Simulation summary

Compound, Space group, Theory, Volume [Å³/atom], experimental value
BaIn₂Bi, "Cmcm, no. 63", r2SCAN+rVV10, 33.9, -
Hf₄Nb₂Al₃C₃, "C2/c, no. 15", r2SCAN meta-GGA, 15.8, -
Ca₃Al₄Sn₂, "P-62m, no. 189", r2SCAN meta-GGA, 23.8, -
Li₅OsO₅, "C2/m, no. 12", r2SCAN meta-GGA, 9.3, -
Cu₃Nb(PO₄)₄, "Pm, no. 6", r2SCAN meta-GGA, 11.7, -
Ta₃SiC, "Cmcm, no. 63", r2SCAN meta-GGA, 14.2, -
La21Mn8C12Sb7, Fm-3m, r2SCAN meta-GGA, 23.9, "volume = 23.32 Å³/atom (295 K, diffraction)"
LiTl₂SbS₄, "I-4, no. 82", r2SCAN+rVV10, 26.4, -